First-principles data

* KLiSe in #129: HSE calculated electronic band gap 3.52 eV
* hexagonal La2O3 in P-3m1, at 8 GPa: vdW-DF-cx calculated electronic band gap 3.77 eV [measured: La2O3 (P-3m1) at ambient pressure: band gap = 5.4 eV (single crystal, optical absorption edge)]
* 2H-copper indium oxide in #194: HSE calculated electronic band gap 1.76 eV
* half-Heusler TiPdGe, P = 20 GPa: GW (G₀W₀@PBE) calculated electronic band gap 0.95 eV
* lithium zirconium nitride in #164, -0.8% (0001) biaxial strain: r²SCAN calculated electronic band gap 2.05 eV
* SiO2 in I41/amd: GW (G₀W₀@PBE) calculated electronic band gap 8.97 eV [measured: SiO2 (quartz, P3121): band gap = 9.0 eV (approximate)]
* carbon in #227, +1% (001) biaxial strain: GW (G₀W₀@PBE) calculated electronic band gap 5.06 eV [measured: unstrained C (diamond, Fd-3m): band gap = 5.4 eV (298 K)]
* zincblende zinc telluride: GGA-PBEsol calculated electronic band gap 1.27 eV [measured: band gap = 2.39 eV (2 K)]
* CaBe2P2 in P-3m1: HSE calculated electronic band gap 1.38 eV
* wurtzite zinc oxide, -0.8% (0001) biaxial strain: GGA-PBEsol calculated electronic band gap 0.67 eV [measured: unstrained ZnO (P63mc): band gap = 3.4 eV (298 K)]
* La2PSe in #123: HSE calculated electronic band gap 0.00 eV
* Cs2ZrCl6 in Fm-3m: HSE06@PBE calculated electronic band gap 5.36 eV [measured: Cs2ZrCl6 (Fm-3m): optical gap = 4.77 eV (nanostructure, UV-visible absorption onset)]
* MgZn2S3 in #119: WC calculated electronic band gap 2.49 eV
* AlB2-type yttrium diboride in #191: PBE+SOC calculated electronic band gap 0.00 eV [measured: band gap = 0 eV (metallic, no gap)]
* zincblende zinc sulfide in #216, (001) plane strained biaxially by -3%, remaining dimensions unchanged: GLLB-SC calculated electronic band gap 4.06 eV [measured: unstrained ZnS (β, F-43m): band gap = 3.6 eV (0 K)]
* cubic barium fluoride in #225, +2.4% uniaxial deformation along [001]: GW (G₀W₀@LDA) calculated electronic band gap 9.94 eV [measured: unstrained BaF2 (Fm-3m): band gap = 10.5 eV]